First-principles data

Compound  Space group  Theory  Enthalpy of formation [eV atom⁻¹]  measured
ErLuH2O2  P-4m2  r2SCAN meta-GGA  -2.52  -
Cs2Rb3KTa2O8  P1, no. 1  PBE0  -2.29  -
LuCuO3  Ama2, no. 40  r2SCAN+U  -2.27  -
AgScSeS  R3m, no. 160  r2SCAN+rVV10  -1.33  -
RuGa2Al  P42nm, no. 102  r2SCAN meta-GGA  -0.45  -
ZnSc3N2  P63/mmc, no. 194  r2SCAN meta-GGA  -1.49  -
molybdenum oxytetrafluoride  I4, no. 79  r2SCAN meta-GGA  -2.62  MoOF4 (P21/c): formation enthalpy = -1380 kJ/mol
PtSi2  Cmce, no. 64  r2SCAN meta-GGA  -0.40  -
BePO2N  Cc, no. 9  r2SCAN meta-GGA  -2.08  -
VMn2Co3Ge2P  Amm2, no. 38  r2SCAN meta-GGA  -0.38  -
thallium hexafluorophosphate  P63/mmc, no. 194  r2SCAN+rVV10  -2.74  -
HfWRe2N6  C2221, no. 20  r2SCAN meta-GGA  -0.77  -
CuNi3O4  C2/m, no. 12  r2SCAN+U+rVV10  -1.11  -
Nb2Mo2C3  Cmmm, no. 65  r2SCAN meta-GGA  -0.36  -
Tl2CuBrCl2  Cmmm  r2SCAN meta-GGA  -0.85  -
NiAs-type IrSb  -  DFT (PBEsol)  -0.17  -
SnAs3  Pnnm, no. 58  r2SCAN meta-GGA  -0.01  -
NaMgSb  P4/nmm, no. 129  r2SCAN+rVV10  -0.64  -
Mg2AlB4O  R-3m, no. 166  r2SCAN meta-GGA  -0.79  -
PaMnC2  P4/nmm, no. 129  DFT (PBEsol)  -0.34  -
TaCuP2  I-42d, no. 122  r2SCAN meta-GGA  -0.13  -
HoCo3B2  P6/mmm, no. 191  r2SCAN meta-GGA  -0.45  -
Mn2FeO3  I-4m2  r2SCAN+U  -1.76  -
KNa11Al4F24  R3  HSEsol  -3.29  -
ScPt2In  Fm-3m  r2SCAN meta-GGA  -1.01  -
HfSnO4  P21212, no. 18  r2SCAN meta-GGA  -2.80  -
Al2WN4  R-3, no. 148  r2SCAN meta-GGA  -1.08  -
Mg6Rh3Sn  P4/mmm, no. 123  DFT (PBEsol)  -0.35  -
Mg4GeSe5  I4/m  r2SCAN+rVV10  -1.19  -
germanium disulfide  Ibam, no. 72  HSE06+D3  -0.36  GeS2 (P21/c): formation enthalpy = -125 kJ/mol (at 298 K, by fluorine bomb calorimetry)
Ba6HfTe4S6  P-3, no. 147  r2SCAN+rVV10  -1.96  -
ScB2C2  P4/mbm, no. 127  r2SCAN meta-GGA  -0.46  -